PBE run on La2TiBiO6 (R3), neutral La vacancy (site 2 of 2), simulation box of 30 atoms finished: average outward displacement of the defect's nearest neighbors = 0.344 Å, maximum host-atom displacement Δr_max = 1.438 Å
LDA run on Cs2PbGeI6 (Pmc2_1) finished: electron effective mass m* = 0.49 m_0
LDA run on BN (P-6m2), sheet, 1 layer finished: energy of cleavage = 0.34 J/m2
LDA run on InGaAlAs3 (P3m1), neutral In-on-Ga antisite defect, 24-atom simulation cell, with respect to the elemental phases (remark: doubtful: it includes the strain energy of another functional's geometry) finished: defect formation enthalpy ΔHf = -0.03 eV
MACE-MPA-0 (machine-learned potential) run on RuCoSi4 (C2/m) finished: GH = 46.21 GPa, Young's modulus (Voigt–Reuss–Hill average) = 126.9 GPa, Poisson's ratio (Voigt–Reuss–Hill average) = 0.374, speed of sound (longitudinal, polycrystalline) = 6.489 km/s, speed of sound (shear waves, polycrystal) = 2.915 km/s, Debye temperature from elastic wave velocities = 407.5 K
PBEsol run on Al2AsSb (Cm) finished: electronic DOS in a window of about ±0.2 eV centered on the Fermi energy = 0.363 states/eV per atom, GH = 36.75 GPa, Young's modulus (Voigt–Reuss–Hill average) = 94.48 GPa
r2SCAN run on β-Co finished: C44 = 172.3 GPa, maximum site-projected spin moment = 1.873 μB, Poisson's ratio (Voigt–Reuss–Hill average) = 0.274, speed of sound (longitudinal, polycrystalline) = 6.386 km/s, speed of sound (shear waves, polycrystal) = 3.563 km/s, Debye temperature from elastic wave velocities = 533.9 K [experiment: C44 = 92 GPa (298 K), Poisson's ratio = 0.337 (β (fcc), 298 K), Debye temperature = 410 K (cubic); Co (P63/mmc): longitudinal speed of sound = 5.732 km/s, transverse speed of sound = 3.049 km/s (298 K); Co (cubic close-packed (fcc), nanocrystalline, Fm-3m): ordered moment = 1.8 μB (film, 21.6 nm, for Co, 300 K, SQUID magnetometry)]
GFN1-xTB (tight binding) run on GaAs finished: GH = 26.15 GPa, Young's modulus (Voigt–Reuss–Hill average) = 67.92 GPa, C11 = 82.70 GPa, C12 = 43.02 GPa, C44 = 31.46 GPa, Poisson's ratio (Voigt–Reuss–Hill average) = 0.299 [experiment: shear modulus = 46.6 GPa, Young's modulus = 120 GPa (zincblende), C11 = 118 GPa (293 K), C12 = 53.8 GPa (zincblende, 300 K, recommended value), C44 = 59.9 GPa (zincblende, 300 K), Poisson's ratio = 0.23]
PBE+D3(BJ) run on 4H-SnS2, nanosheet, layer count 2 finished: CBM depth below vacuum = 5.29 eV [experiment: SnS2 (P-3m1): electron affinity = 4.16 eV (single crystal, 300 K, slight surface contamination, possible band bending, XPS and IPES)]
r2SCAN run on NaTh3 (Pm-3m), K-for-Na substitution, substitution level 1/8 finished: electronic DOS in a window of about ±0.4 eV centered on the Fermi energy = 1.368 states/eV per atom
optB88-vdW run on Ag3Cu3Sn2 (Pm), Ni-for-Ag substitution (site 2 of 3), 8.33% Ni-doped finished: electronic DOS in a window of about ±0.4 eV centered on the Fermi energy = 0.264 states/eV per atom
PBE+D3(BJ) run on K3NaTeSO8 (P3m1) (remark: doubtful: it includes the strain energy of another functional's geometry) finished: enthalpy of formation = -1.62 eV atom⁻¹
SCAN run on Sr2TiNbO6 (I4/m), La-for-Sr substitution, substitution level 1/6 (remark: doubtful: it includes the strain energy of another functional's geometry) finished: substitution energy = -0.09 eV
PBEsol run on Pt2Mo-type VNi2(001) slab (Immm), slab thickness = 11.4 Å finished: electron work function = 4.94 eV
r2SCAN+D3(BJ) run on wurtzite AlP(11-20) slab (P6_3mc), slab thickness = 9.7 Å (remark: doubtful: it includes the strain energy of another functional's geometry) finished: γ_surf = 1.09 J/m2
HSE06@PBE run on Sb2Se3 (Pnma), nanosheet, layer count 2 finished: calculated band gap = 1.19 eV [experiment: bulk Sb2Se3 (orthorhombic, Pnma): band gap = 1.2 eV (0 K, approximate)]
HSE06 run on zinc-blende SiGe(110) slab (F-43m), H-capped slab of thickness 4.0 Å finished: ionization energy = 5.49 eV
PBE+D3(BJ) run on BiSbSe3 (R3m), nanosheet, layer count 3 finished: energy of cleavage = 0.42 J/m2
r2SCAN run on WMoSi4 (C2/m), (100) surface, 15.6 Å film finished: electronic DOS in a window of about ±0.2 eV centered on the Fermi energy = 0.206 states/eV per atom
SCAN run on InGaP2 (Pm), Ge-for-P substitution (site 4 of 6), substitution level 1/12 finished: calculated widest DOS gap near the Fermi level EF = 0.546 eV, calculated energy gap between occupied and unoccupied states = 0.000 eV [experiment: InGaP2 (phase not stated): band gap = 1.83 eV (p-type)]
PBEsol run on TaNbSb2 (Imm2) finished: unit cell dimension a = 3.687 Å, unit-cell parameter b = 3.711 Å, length of lattice vector c = 12.09 Å
r2SCAN run on CdHgZn3S5(11-20) slab (R3m), slab thickness = 5.9 Å (remark: doubtful: it includes the strain energy of another functional's geometry) finished: γ_surf = 0.43 J/m2
revPBE+D3(BJ) run on In5GaN6 (P3m1), neutral In vacancy (site 2 of 5), 36-atom cell, from the pure elements (remark: doubtful: it includes the strain energy of another functional's geometry) finished: defect formation enthalpy ΔHf = 6.55 eV
PBEsol run on In2Al3As4Sb (R3m) finished: calculated band gap = 0.28 eV